First-principles data

Within r²SCAN, rhombohedral GaAl3P2As2 (R3m, No. 160) (on the lattice of GaAl3P2Sb2) (remark: without LO-TO splitting) is found to have a highest Γ-point phonon frequency of 389 1/cm.
Within PET-OMat-S (machine-learned potential), monoclinic Cu2MgSiSe2Te2 (C2, No. 5) (remark: without LO-TO splitting) is found to have a highest Γ-point phonon frequency of 369 1/cm.
rhombohedral Lu2PbCl2 (R-3m, No. 166) was studied in rVV10 (remark: without LO-TO splitting), where its highest Γ-point phonon frequency equals 201 1/cm.
Within r²SCAN, trigonal MnRu3Ga2 (P-3m1, No. 164) (on the lattice of MnNi3Ga2) (remark: without LO-TO splitting) is found to have a highest Γ-point phonon frequency of 310 1/cm.
orthorhombic Rb3NbO4 (Imm2, No. 44) was studied in MACE-MPA-0 (machine-learned potential) (remark: without LO-TO splitting), where its highest Γ-point phonon frequency equals 780 1/cm.
In experiments on Mg2GeO4 (Fd-3m), the highest zone-centre phonon is 777 cm⁻¹ (powder, Raman). Within MACE-MPA-0 (machine-learned potential), tetragonal Mg2GeO4 (magnesium orthogermanate) (I-42m, No. 121) (remark: without LO-TO splitting) is found to have a highest Γ-point phonon frequency of 706 1/cm.
alpha-stannous sulfide (-3% biaxial strain in the (001) plane) was studied in HISS (remark: without LO-TO splitting), where its highest Γ-point phonon frequency equals 315 1/cm.
tetragonal MgCdZn2S4 (P-42m, No. 111) (-1% biaxial strain in the (001) plane) was studied in HSE06 (remark: without LO-TO splitting), where its highest Γ-point phonon frequency equals 358 1/cm.
Within PBEsol, monoclinic KNaAg2C4N4 (P2/m, No. 10) (remark: without LO-TO splitting) is found to have a highest Γ-point phonon frequency of 2176 1/cm.
cubic Si4GeC3 (P-43m, No. 215) (-1.6% biaxial strain in the (001) plane) was studied in PBEsol (remark: without LO-TO splitting), where its highest Γ-point phonon frequency equals 672 1/cm.
Within optB88-vdW, rhombohedral CsLi2AsBr6 (R-3, No. 148) (remark: without LO-TO splitting) is found to have a highest Γ-point phonon frequency of 316 1/cm.
Within PBEsol, monoclinic Cu2ZnSiSSe3 (Cm, No. 8) (+0.8% biaxial strain in the (001) plane) (remark: without LO-TO splitting) is found to have a highest Γ-point phonon frequency of 444 1/cm.
rhombohedral TeS2 (tellurium disulfide) (R-3m, No. 166) (-3% biaxial strain in the (0001) plane) was studied in r2SCAN+D3(BJ) (remark: without LO-TO splitting), where its highest Γ-point phonon frequency equals 324 1/cm.
Within PET-OMAD-S (machine-learned potential), Ta2Si (I4/mcm) (-3% biaxial strain in the (001) plane) (remark: without LO-TO splitting) is found to have a highest Γ-point phonon frequency of 423 1/cm.
Within rVV10, tetragonal ordered Sn0.5Ge0.5O (P4/nmm, No. 129) (remark: without LO-TO splitting) is found to have a highest Γ-point phonon frequency of 506 1/cm.
Within PBEsol, monoclinic LaLuNb2O8 (Cm, No. 8) (-1% biaxial strain in the (001) plane) (remark: without LO-TO splitting) is found to have a highest Γ-point phonon frequency of 848 1/cm.
tetragonal KMg4Sb3 (P4/mmm, No. 123) was studied in AM05 (remark: without LO-TO splitting), where its highest Γ-point phonon frequency equals 277 1/cm.
Within PET-OMAD-S (machine-learned potential), tetragonal TaW4 (I4/mmm, No. 139) (remark: without LO-TO splitting) is found to have a highest Γ-point phonon frequency of 201 1/cm.
trigonal CdPb2Se3 (P-3m1, No. 164) (on the lattice of MgPb2Se3) was studied in SevenNet-l3i5 (machine-learned potential) (remark: without LO-TO splitting), where its highest Γ-point phonon frequency equals 157 1/cm.
monoclinic Cu2ZrTe3 (C2/m, No. 12) was studied in r²SCAN (remark: without LO-TO splitting), where its highest Γ-point phonon frequency equals 237 1/cm.
Within HSE06, rhombohedral Ca2MgGa3 (R-3m, No. 166) (remark: without LO-TO splitting) is found to have a highest Γ-point phonon frequency of 302 1/cm.
orthorhombic Cd2HgMgSe4 (Pmm2, No. 25) (on the lattice of Cd2HgMgS4) was studied in r²SCAN (remark: without LO-TO splitting), where its highest Γ-point phonon frequency equals 358 1/cm.
hexagonal tungsten monocarbide (-3% biaxial strain in the (11-20) plane) was studied in r²SCAN (remark: without LO-TO splitting), where its highest Γ-point phonon frequency equals 681 1/cm.
monoclinic MgV2S4 (C2/m, No. 12) (on the lattice of MgV2Se4) was studied in r²SCAN (remark: without LO-TO splitting), where its highest Γ-point phonon frequency equals 389 1/cm.
Within HSE06, monoclinic LiNb3O8 (lithium triniobate) (C2/c, No. 15) (remark: without LO-TO splitting) is found to have a highest Γ-point phonon frequency of 915 1/cm.
tetragonal Sr4PbS5 (I4/m, No. 87) was studied in PBEsol (remark: without LO-TO splitting), where its highest Γ-point phonon frequency equals 221 1/cm.
Within SevenNet-l3i5 (machine-learned potential), tetragonal LaNiAl3 (I-4m2, No. 119) (on the lattice of LaNiGa3) (remark: without LO-TO splitting) is found to have a highest Γ-point phonon frequency of 397 1/cm.
Within SevenNet-l3i5 (machine-learned potential), tetragonal GdTaSbO (P4/nmm, No. 129) (remark: without LO-TO splitting) is found to have a highest Γ-point phonon frequency of 393 1/cm.
Within PBEsol, hexagonal Ti2CAs (P63/mmc, No. 194) (remark: without LO-TO splitting) is found to have a highest Γ-point phonon frequency of 603 1/cm.
tetragonal AgCuMgSiTe4 (I-4, No. 82) (on the lattice of AgCuCdSiTe4) was studied in PET-OMat-S (machine-learned potential) (remark: without LO-TO splitting), where its highest Γ-point phonon frequency equals 335 1/cm.
Within HSE06, Na2CuSbS4 (I-42m) (remark: without LO-TO splitting) is found to have a highest Γ-point phonon frequency of 368 1/cm.
Within r²SCAN, monoclinic Ti2Pt3 (C2/m, No. 12) (remark: without LO-TO splitting) is found to have a highest Γ-point phonon frequency of 283 1/cm.